DFT results

Within DFT (PBEsol), FrLi3S2 [P-3m1, trigonal] (+2% biaxial strain in the (10-10) plane, other dimensions held) (remark: without LO-TO splitting) is found to have an ω_max(Γ) of 652 cm^-1.
Within r2SCAN meta-GGA, pyrite-type ruthenium disulfide [Pa-3, cubic] (at 9 GPa) (remark: without LO-TO splitting) is found to have an ω_max(Γ) of 459 cm^-1.
Within rVV10, Ge2TiCl8 [C2/m, monoclinic] (remark: without LO-TO splitting) is found to have an ω_max(Γ) of 316 cm^-1.
Within rVV10, AgNCO [Cmcm] (+1.6% biaxial strain in the (010) plane, other dimensions held) (remark: without LO-TO splitting) is found to have an ω_max(Γ) of 2084 cm^-1.
Ti2PdNi3Al2 [P-4m2, tetragonal] was studied in HSE06 hybrid DFT (remark: without LO-TO splitting), where its ω_max(Γ) equals 338 cm^-1.
Within EAM (force field), TiPd3Au2 [Cmmm, orthorhombic] (remark: without LO-TO splitting) is found to have an ω_max(Γ) of 230 cm^-1.
CsKPdC2 [P3m1, trigonal] was studied in rev-vdW-DF2 (remark: without LO-TO splitting), where its ω_max(Γ) equals 1809 cm^-1.
Within DFT (PBEsol), MgTi2Sn [P4/mmm] (remark: without LO-TO splitting) is found to have an ω_max(Γ) of 300 cm^-1.
Within HSE06 hybrid DFT, Be2CuAlTe4 [I-42m] (at 3 GPa) (remark: without LO-TO splitting) is found to have an ω_max(Γ) of 503 cm^-1.
TaW2B6 [R-3m, rhombohedral] (-1.5% uniaxial strain along [11-20]) was studied in PET-OMAD-S (machine-learned potential) (remark: without LO-TO splitting), where its ω_max(Γ) equals 909 cm^-1.
GaAl2N3 [I-4m2, tetragonal] (at 1.5 GPa) was studied in DFT (PBEsol) (remark: without LO-TO splitting), where its ω_max(Γ) equals 772 cm^-1.
CaCoGeSi2 [I4mm, tetragonal] was studied in r2SCAN meta-GGA (remark: without LO-TO splitting), where its ω_max(Γ) equals 394 cm^-1.
Within vdW-DF3-opt1, NbRu2Al [Fm-3m] (remark: without LO-TO splitting) is found to have an ω_max(Γ) of 302 cm^-1.
Within rVV10, ZrWS2Te2 [P3m1, trigonal] (at 2 GPa) (remark: without LO-TO splitting) is found to have an ω_max(Γ) of 363 cm^-1.
Within HSE06 hybrid DFT, Sc2Rh4Cu2B [I4/mmm, tetragonal] (remark: without LO-TO splitting) is found to have an ω_max(Γ) of 607 cm^-1.
TaSi4C4Sn [P3m1, trigonal] was studied in DFT (PBEsol) (remark: without LO-TO splitting), where its ω_max(Γ) equals 889 cm^-1.
PbTe2 [I4/mcm, tetragonal] was studied in DFT (PBEsol) (remark: without LO-TO splitting), where its ω_max(Γ) equals 168 cm^-1.
Within r2SCAN meta-GGA, CZTS (Cu2ZnSnS4) [I-42m, tetragonal] (+2.25% uniaxial strain along [100], other dimensions held) (remark: without LO-TO splitting) is found to have an ω_max(Γ) of 338 cm^-1. Experimentally, unstrained Cu2ZnSnS4 (I-4) has a highest zone-centre phonon of 352 cm⁻¹ (single crystal, polarised Raman scattering).
cubic calcium hexafluorozirconate [Fm-3m, cubic] was studied in DFT (PBEsol) (remark: without LO-TO splitting), where its ω_max(Γ) equals 627 cm^-1. As measured, CaZrF6 (Fm-3m) has a highest zone-centre phonon of 637 cm⁻¹ (powder, 295 K, micro-Raman).
RbHI2 [C2/c] (on the lattice of CsHI2) was studied in r2SCAN+rVV10 (remark: without LO-TO splitting), where its ω_max(Γ) equals 859 cm^-1.
ZB gallium arsenide (+2.25% shear strain between [001] and [110]) was studied in r2SCAN meta-GGA (remark: without LO-TO splitting), where its ω_max(Γ) equals 268 cm^-1. In experiments on unstrained GaAs (F-43m), the highest zone-centre phonon is 268.2 cm⁻¹ (far-infrared ellipsometry).
YPd2Ge2 [I4/mmm, tetragonal] was studied in DFT (PBEsol) (remark: without LO-TO splitting), where its ω_max(Γ) equals 272 cm^-1.
Mg3Hf2TiIr3Ga3 [Imm2] (+3.6% biaxial strain in the (001) plane) was studied in r2SCAN meta-GGA (remark: without LO-TO splitting), where its ω_max(Γ) equals 349 cm^-1.
Within GFN1-xTB (tight binding), rock-salt gallium nitride (-3% biaxial strain in the (111) plane, other dimensions held) (remark: without LO-TO splitting) is found to have an ω_max(Γ) of 159 cm^-1. Experimentally, unstrained GaN (F-43m) has a highest zone-centre phonon of 552 cm⁻¹.